Computed values

LiCuO2 (P2_1/c, monoclinic) by r2SCAN+U -> formation energy per atom -1.26 eV/atom
Ca2NiRh5B2 (P4/mbm, tetragonal), double counting: fixed, bands: r2scan, kelvin: 600 by r2SCAN+DMFT at 600 K with a fixed double counting -> magnetic-ion contribution to the states at the poorer edge of the DMFT gap (0 if there is no gap or a wide band sets it) 0.00 %
Ti2TaS5 (P-3m1, trigonal) by r2SCAN+rVV10 (remark: the magnetic order is undecided) -> largest local moment 0.38 μ_B, spontaneous magnetization 0.02 T, abs((N_↑ − N_↓)/(N_↑ + N_↓)) at EF 25 %, lowest energy among non-FM spin configurations, referenced to FM 0.0 meV per magnetic atom
Mo3Mn2C (P2_1, monoclinic) by r²SCAN -> net magnetic moment μ 0.48 Bohr magnetons per atom
LiPbNdIrO6 (P2_1, monoclinic) by r2SCANh -> formation energy per atom -1.85 eV/atom
LaCu5Si (P-62m, hexagonal) by r²SCAN -> formation energy per atom -0.19 eV/atom
LaAlTcO5(100) surface (C2/c, monoclinic) by r²SCAN -> ionisation energy 4.76 eV
Ag5GeVO7 (P2_1, monoclinic) by r²SCAN -> net magnetic moment μ 0.00 Bohr magnetons per atom
dinickel trioxide (R-3, rhombohedral) by r2SCAN+U -> bulk elastic modulus 214 GPa
Cu3AgPO2 (P1, triclinic) by r2SCAN+rVV10 -> volume per atom 12.7 Å³/atom
YZrAsS5 (P2_1/c, monoclinic), no spin by r2SCAN+rVV10 -> formation energy per atom -1.47 eV/atom
Lu2MoO5 (I4/m) by r²SCAN -> net magnetic moment μ 0.00 Bohr magnetons per atom
SrRuO3(O2) (C2/m) by r²SCAN -> net magnetic moment μ 0.00 Bohr magnetons per atom
Cr4Ti5Si3O20 (P1) by r2SCAN+U -> formation energy per atom -2.90 eV/atom
TlFeO2 (R32, rhombohedral) by r2SCAN+U -> volume per atom 16.1 Å³/atom
NaCuTe (P4/nmm, tetragonal) by r2SCAN+rVV10 -> volume per atom 22.1 Å³/atom [lab value: volume = 22.73 Å³/atom (diffraction)]